{"formula": "ScZrMnCo", "sg": "P4mm", "xc": "DFT-PBEsol", "formation energy [eV per atom]": -0.2}
{"formula": "α-LiAlO2", "sg": "R-3m", "xc": "PET-MAD-S 1.6 (machine-learned potential)", "volume [Å³ per atom]": 8, "measured": "LiAlO2 (P41212): volume 10.52 Å³/atom (diffraction)"}
{"formula": "Al2B4N3Sb3", "sg": "Amm2", "xc": "r²SCAN+rVV10", "calculated band gap [eV]": 0.0}
{"formula": "RuRhAl", "sg": "Pmmm", "xc": "SevenNet-0 (machine-learned potential)", "volume [Å³ per atom]": 17}
{"formula": "H4NF", "sg": "P63mc", "case": "+4.5% shear strain between [1-100] and [0001]", "xc": "CHGNet 0.3.0+D3(BJ) (machine-learned potential)", "energy relative to the unstrained cell [meV/atom]": 0.151, "shear stress [GPa]": 0.127}
{"formula": "HfNI", "case": "sheet, +2% biaxial strain in its plane", "xc": "rSCAN", "electron affinity [eV]": 4.1}
{"formula": "NbV2MoO6", "sg": "R3", "xc": "RPBE", "remark": "doubtful", "magnetic moment [μB per atom]": 0.3}
{"formula": "SiO2", "sg": "P6422", "xc": "DFT (r2SCAN)", "volume [Å³ per atom]": 14, "measured": "volume 13.23 Å³/atom (diffraction)"}
{"formula": "AuGaNI", "sg": "R3m", "xc": "DFT (r2SCAN)", "formation energy [eV per atom]": 0.2}
{"formula": "Sc2BiAlO6", "sg": "R3", "xc": "SevenNet-0 (machine-learned potential)", "shear modulus (Hill average) [GPa]": 70.13, "Young's modulus (Hill average) [GPa]": 180.4, "elastic constant C11 [GPa]": 271.6, "elastic constant C12 [GPa]": 126.8, "elastic constant C13 [GPa]": 81.74, "elastic constant C33 [GPa]": 182.1}
{"formula": "CdHgSTe", "sg": "P3m1", "case": "-1.5% biaxial strain in the (0001) plane, other dimensions held", "xc": "DFT-PBEsol", "remark": "without LO-TO splitting", "highest zone-center phonon [cm⁻¹]": 267}
{"formula": "Cu2GaScO4", "sg": "P-3m1", "xc": "DFT-PBEsol", "elastic constant C33 [GPa]": 440.6, "elastic constant C44 [GPa]": 22.90, "Poisson's ratio (Hill average)": 0.353, "longitudinal speed of sound in a polycrystal [km/s]": 6.399, "transverse speed of sound in a polycrystal [km/s]": 3.052, "elastic Debye temperature [K]": 449.1}
{"formula": "Li8SnO6", "sg": "R-3", "xc": "SevenNet-0 (machine-learned potential)", "volume [Å³ per atom]": 9, "measured": "volume 8.77 Å³/atom (diffraction)"}
{"formula": "SnGe7Si4", "sg": "Cm", "xc": "GFN1-xTB (tight binding)", "remark": "without LO-TO splitting", "highest zone-center phonon [cm⁻¹]": 423}
{"formula": "La3TiSc2O9", "sg": "Cmmm", "xc": "MACE-MPA-0 (machine-learned potential)", "remark": "without LO-TO splitting", "highest zone-center phonon [cm⁻¹]": 740}
{"formula": "NiAs-type TiAs", "sg": "P63/mmc", "case": "+1.6% biaxial strain in the (0001) plane", "xc": "optB86b-vdW", "lowest optical phonon at the zone centre (negative if imaginary) [cm⁻¹]": 186.3}
{"formula": "Ge2CO6", "sg": "C2", "xc": "DFT-PBEsol", "bulk modulus [GPa]": 74}
{"formula": "hexagonal BN", "case": "-2.4% uniaxial strain along [0001]", "xc": "rev-vdW-DF2", "lowest optical phonon at the zone centre (negative if imaginary) [cm⁻¹]": 41.26}
{"formula": "PbGeAs2", "sg": "R3m", "xc": "r²SCAN+rVV10", "density of states within about 0.2 eV of the Fermi level [states/eV per atom]": 0.114}
{"formula": "KLiTe", "sg": "P4/nmm", "case": "+1% biaxial strain in the (001) plane", "xc": "DFT-PBEsol", "energy relative to the unstrained cell [meV/atom]": 0.763, "mean in-plane stress, positive in tension [GPa]": 0.401}
{"formula": "BiAlO3", "sg": "Imma", "xc": "DFT (r2SCAN)", "calculated band gap [eV]": 1.9}
{"formula": "PtS", "sg": "P42/mmc", "case": "+1.5% biaxial strain in the (100) plane, other dimensions held", "xc": "GFN1-xTB (tight binding)", "lowest optical phonon at the zone centre (negative if imaginary) [cm⁻¹]": 74.82}
{"formula": "BiMn2VO7", "sg": "Cm", "case": "+2% biaxial strain in the (001) plane", "xc": "DFT-PBE", "volume [Å³ per atom]": 13}
{"formula": "PbSnO3", "sg": "P4mm", "xc": "DFT-PBEsol", "remark": "doubtful", "hole mass (harmonic mean over directions) [m_e]": 1.718}